HSE06 run on Ba2AuN (R3m, no. 160), (11-20) face, 4.0-Å-thick slab finished: ionisation energy = 3.2 eV
PET-OMat-S (machine-learned potential) run on Y2Sc3In3N8 (Cmm2), neutral Sc vacancy (site 1 of 2), 32-atom cell, from the pure elements finished: defect formation enthalpy ΔHf = 8.0 eV
GGA-PBEsol run on Ta4N5 (I4/m, no. 87), Y(Ta) defect, 1/16 substitution finished: ΔE_sub = -0.1 eV
OFR2 run on Ti3TaC2As2 (P3m1, no. 156), N(C) defect (next to 6 Ti), 1/8 substitution finished: density of states within about 0.4 eV of the Fermi energy = 0.433 states/eV per atom
GGA-PBEsol run on Sc3CoAg2 (Cmmm), (010) surface, 6.8 Å film finished: vacuum work function = 3.4 eV
N12-SX run on RbFeS2 (C2/m, no. 12), Te(S) defect (2-fold site), 1/20 substitution finished: computed width of the largest electronic gap close to EF = 1.829 eV, computed E_LUMO − E_HOMO = 1.829 eV, net μ_spin per cell = 0.000 μB, maximum site-projected spin moment = 3.085 μB
PBEsol+DMFT run on Ti2Co, (001) film, about 10 Å thick ({100} on the underlying cubic axes), with V for the outermost Ti finished: max. long-lived d moment (PM state) = 1.836 μB, highest instantaneous on-site magnetic moment of the d electrons = 2.601 μB, quasiparticle mass enhancement = 2.608
SCAN+rVV10 run on Ir3Ni (P4/mmm, no. 123) finished: density of states within about 0.4 eV of the Fermi energy = 0.982 states/eV per atom
r²SCAN run on ordered Hf0.5Ti0.5TaSe4, two-dimensional structure (remark: doubtful: the cell's symmetry or starting geometry may have kept it from a lower structure) finished: vacuum work function = 5.1 eV
GGA-PBEsol run on TaTcIrAl (F-43m, no. 216), (110) face, 10.9-Å-thick slab finished: density of states within about 0.2 eV of the Fermi energy = 0.498 states/eV per atom
HSE12 run on LaPdBi2, (101) slab, approximately 8 Å thick, indexed in the ordered unit cell, with Pb on the outermost Bi sites finished: vacuum work function = 4.2 eV
r2SCAN+SOC run on Y8Ge3TeSe4 (R-3m, no. 166), Br(Se) defect (site 1 of 2), 1/8 substitution finished: density of states within about 0.4 eV of the Fermi energy = 0.280 states/eV per atom
HSE06 run on PbSnO3 (C2/c) finished: computed width of the largest electronic gap close to EF = 2.842 eV, computed E_LUMO − E_HOMO = 2.842 eV; vs experiment: PbSnO3 (Fd-3m): band gap 2.8 eV (powder, UV-vis diffuse reflectance)
HISS run on Zn3GaO4 (I-42m, no. 121), V(Ga)⁰ defect, calculated in a cell of 32 atoms finished: density of states within about 0.4 eV of the Fermi energy = 0.043 states/eV per atom
r2SCAN+SOC run on Ba2ScSnO6 (Fm-3m, no. 225) finished: density of states within about 0.4 eV of the Fermi energy = 0.712 states/eV per atom
r²SCAN run on HfFePtAl (F-43m, no. 216), (110) face, 4.4-Å-thick slab finished: magnetization M = 0.4 Bohr magnetons per atom
SevenNet-0 (machine-learned potential) run on Ba2Pt4InSn (P-3m1, no. 164), (10-10) face, 12.0-Å-thick slab finished: E_surf = 0.9 J/m2
PBEsol+DMFT run on Pt3Ni4 (Immm, no. 71) finished: max. long-lived d moment (PM state) = 0.344 μB, highest instantaneous on-site magnetic moment of the d electrons = 1.067 μB, quasiparticle mass enhancement = 1.768
HSE06 run on wurtzite MgTe, Be(Mg) defect, dopant: Be, 4.17% finished: length of lattice vector a = 4.546 Å, c-axis lattice parameter = 7.403 Å, mean dopant-site bond length (CN = 4) = 2.502 Å, relative change in volume per atom = -1.654 %
evGW0@PBEsol run on ScSCl (Pmmn, no. 59), two-dimensional structure, 1 ML finished: computed smallest direct gap = 4.854 eV
r²SCAN run on Cs2SrSn2S4 (C2/m, no. 12) finished: volume per atom = 33 Å3/atom
HSE03 run on Au4InSi (P-1, no. 2), V(Au)⁰ defect (site 3 of 4), calculated in a cell of 36 atoms finished: density of states within about 0.4 eV of the Fermi energy = 0.276 states/eV per atom
GGA-PBEsol run on Hf2Au3Cu, (110) slab, roughly 7 angstroms thick finished: length of lattice vector a = 4.902 Å, cell parameter along the b axis = 8.593 Å, mean distance to the closest neighbouring atom = 2.770 Å, thickness between the outermost atoms = 4.998 Å
HSE06 run on Ga4B3P7 (Cm, no. 8), V(P)⁰ defect (site 2 of 7), vs. pure elements, 42 atoms/cell (remark: doubtful: it includes the strain energy of another functional's geometry) finished: defect formation enthalpy ΔHf = 3.5 eV